Calculated properties

DFT-PBEsol gives rhombohedral PdAuAgSn (space group R$\bar{3}$m) (remark: doubtful: it includes the strain energy of another functional's geometry) a formation energy per atom of -0.18 eV atom⁻¹.

DFT-PBE gives tetragonal RuCoSi$_4$ (space group P4/mmm) a formation energy per atom of -0.36 eV atom⁻¹.

PBE+U predicts that monoclinic CaV$_2$Al$_2$O$_7$ (space group C2/c) has a formation energy per atom of -3.04 eV atom⁻¹.

SevenNet-l3i5 (machine-learned potential) gives TiW2NbCo8 (space group P3m1) a formation energy per atom of -0.23 eV atom⁻¹.

rev-vdW-DF2 gives trigonal CoNiPI (space group P3m1) a formation energy per atom of -0.05 eV atom⁻¹.

DFT-PBEsol gives rhombohedral Li$_6$CdZn (space group R$\bar{3}$m) a formation energy per atom of -0.12 eV atom⁻¹.

MACE-MPA-0 (machine-learned potential) gives tetragonal Ru$_5$Co$_4$Ni (space group P4/mmm) a formation energy per atom of 0.32 eV atom⁻¹.

rev-vdW-DF2 gives rhombohedral GeSiCSn (space group R3m) a formation energy per atom of 0.21 eV atom⁻¹.

DFT (LDA) predicts that Ga2PCl (space group P3m1) has a formation energy per atom of -0.30 eV atom⁻¹.

MS2 predicts that orthorhombic CdHgSTe (space group Pmm2) (remark: doubtful: it includes the strain energy of another functional's geometry) has a formation energy per atom of -0.29 eV atom⁻¹.

DFT-r2SCAN gives monoclinic ZrSiC$_2$ (space group Pm) a formation energy per atom of -0.25 eV atom⁻¹.

DFT (LDA) predicts that tetragonal sodium lanthanum titanate (space group I$\bar{4}$2m) (remark: doubtful: it includes the strain energy of another functional's geometry) has a formation energy per atom of -3.42 eV atom⁻¹.

DFT-PBE gives orthorhombic CaGa$_2$Al$_2$ (space group Imm2) a formation energy per atom of -0.29 eV atom⁻¹.

DFT-PBEsol predicts that trigonal Cu$_2$CdSnO$_4$ (space group P$\bar{3}$m1) has a formation energy per atom of -0.82 eV atom⁻¹.

DFT-PBE predicts that SnSiN2O (space group Cc) (remark: doubtful: it includes the strain energy of another functional's geometry) has a formation energy per atom of -0.78 eV atom⁻¹.

DFT-PBE gives BN (space group F-43m) a formation energy per atom of -1.20 eV atom⁻¹. Experiment gives it a formation enthalpy of -266.9 kJ/mol (powder, 298.15 K, fluorine bomb calorimetry).

DFT (LDA) predicts that orthorhombic Ag$_5$Bi$_3$Sb$_4$ (space group Pmm2) has a formation energy per atom of 0.18 eV atom⁻¹.

PW91 gives tetragonal PdNiCu$_4$Ga$_4$ (space group P4mm) a formation energy per atom of -0.12 eV atom⁻¹.

DFT-PBEsol gives monoclinic Zr$_2$GeSiO$_8$ (space group C2) a formation energy per atom of -2.77 eV atom⁻¹.

DFT (LDA) gives tetragonal RuCoNi (space group I4mm) (remark: doubtful: it includes the strain energy of another functional's geometry) a formation energy per atom of 0.13 eV atom⁻¹.

DFT (LDA) predicts that trigonal InB$_5$N$_5$P (space group P3m1) (remark: doubtful: it includes the strain energy of another functional's geometry) has a formation energy per atom of -0.35 eV atom⁻¹.

MS2 predicts that rhombohedral Hg$_2$SSe (space group R$\bar{3}$m) (remark: doubtful: it includes the strain energy of another functional's geometry) has a formation energy per atom of -0.01 eV atom⁻¹.

PW91 predicts that ε-tungsten semicarbide (remark: doubtful: it includes the strain energy of another functional's geometry) has a formation energy per atom of -0.05 eV atom⁻¹. Experimentally, W2C (phase not stated) has a formation enthalpy of -6.3 kcal/mol (298 K, combustion calorimetry).

DFT (LDA) gives tetragonal Ta$_3$SbSe$_{10}$ (space group P4mm) (remark: doubtful: it includes the strain energy of another functional's geometry) a formation energy per atom of -0.01 eV atom⁻¹.

DFT-PBE predicts that TiVO4 (space group I-4m2) (started as F222) has a formation energy per atom of -2.68 eV atom⁻¹.

DFT-PBE gives trigonal ZnAl$_2$CGe (space group P3m1) a formation energy per atom of 0.28 eV atom⁻¹.

LAK predicts that orthorhombic WMoIrAg (space group Pmm2) (remark: doubtful: it includes the strain energy of another functional's geometry) has a formation energy per atom of 0.32 eV atom⁻¹.

rev-vdW-DF2 predicts that MoPI (space group P-6m2) has a formation energy per atom of 0.06 eV atom⁻¹.

PBE+D3 gives In2AlP2Sb (space group Imm2) a formation energy per atom of -0.22 eV atom⁻¹.

DFT-PBE gives orthorhombic Zn$_3$Ge$_3$P$_4$Cl$_4$ (space group Imm2) a formation energy per atom of -0.18 eV atom⁻¹.

PET-OMAD-S (machine-learned potential) gives monoclinic Ta$_2$Mo$_2$Se$_7$Te (space group Pm) (remark: doubtful: it includes the strain energy of another functional's geometry) a formation energy per atom of -0.69 eV atom⁻¹.

PET-OMat-S (machine-learned potential) predicts that rhombohedral Ru$_4$GeSi$_3$ (space group R3) has a formation energy per atom of -0.51 eV atom⁻¹.